1. LiKO (Cmce, No. 64): DFT-HSE06 calculated minimum vertical gap between the valence and conduction bands 4.27 eV
2. VHfS₃ (C2/m, No. 12): DFT-r2SCAN shear modulus μ 47 GPa, elastic modulus 112 GPa
3. Ni₂ScY (Amm2, No. 38): DFT-r2SCAN bulk elastic modulus 86 GPa
4. Ni₉Co₂ (Cmcm, No. 63): DFT-r2SCAN volume per atom 10.6 Å³/atom
5. Zr₂Si₂AsTe (P4/nmm, No. 129): DFT-r2SCAN enthalpy of formation -0.84 eV/atom
6. Au₄La₂Rb (001) surface (I4/mmm, No. 139): DFT-r2SCAN surface energy per unit area 0.32 J/m2
7. GaMnNb₄Si₂ (I4/mcm, No. 140): DFT-r2SCAN shear modulus μ 83 GPa, elastic modulus 215 GPa
8. AlGa₂Ta (I4̄m2, No. 119): DFT-r2SCAN enthalpy of formation -0.29 eV/atom
9. MnAs₂O₆ (101̄2) surface (P3̄1m, No. 162), slab: large: the study of adsorption in HSE06+D4 (starting from r2SCAN's structures) adsorption energy E_ads of CO calculated using HSE06 with the D4 dispersion correction -0.59 eV
10. Cu₁₄Ni₁₅TiH₁₆ (P4, No. 75): DFT-r2SCAN enthalpy of formation -0.02 eV/atom
11. Al₃Fe₃Si₂ (Pnna, No. 52): DFT-r2SCAN bulk elastic modulus 141 GPa
12. Cs2Y2OF6 (Immm): DFT-HSE06 enthalpy of formation -3.63 eV/atom
13. NbCuO₃ (111) surface (C2/m, No. 12): DFT-r2SCAN (remark: perhaps lowered by a distortion) surface energy per unit area 0.62 J/m2
14. Al₂Ru₂NdCaB (001) surface (I4mm, No. 107): DFT-r2SCAN surface energy per unit area 0.57 J/m2
15. ZrTaTc2 (Fm-3m), (110) surface: DFT-r2SCAN WF 4.36 eV
16. Nb₅Si₂N₈ (P6̄m2, No. 187): DFT-r2SCAN (remark: the magnetic order is undecided) highest magnetic moment on any atom 0.11 μ_B, J_s 0.05 T, spin polarization ratio at the Fermi energy (absolute value) 51 %
17. β-Y₂Si₂O₇ (C2/m, No. 12): DFT-r2SCAN volume per atom 13.0 Å³/atom [expt.: volume 12.91 Å³/atom (100 K, diffraction)]
18. Sn₂MgO₅ (Cmcm, No. 63): DFT-HSE06 calculated minimum vertical gap between the valence and conduction bands 3.75 eV
19. ordered Mg₀.₂Cd₀.₂Zn₀.₆O (Pna2₁, No. 33): DFT-HSE06 magnetic moment 0.00 μ_B/atom
20. Ra2RuH6 (Fm-3m), (110) surface: r2SCAN+rVV10 surface energy per unit area 0.71 J/m2
21. Pt₂₃OsCo₂₄ (Cm, No. 8): DFT-r2SCAN volume per atom 13.3 Å³/atom
22. Mg₂CuO₃ (100) surface (P2₁/c, No. 14): r2SCAN+U+rVV10 surface energy per unit area 1.34 J/m2
23. CsAsSeS₅ (Pmn2₁, No. 31): r2SCAN+rVV10 volumetric mass density 3.16 g/cm³, energy relative to competing phases 41 meV per atom, cohesion energy 3.12 eV/atom
24. HfNi3 (I4/mmm): DFT-r2SCAN magnetic moment 0.00 μ_B/atom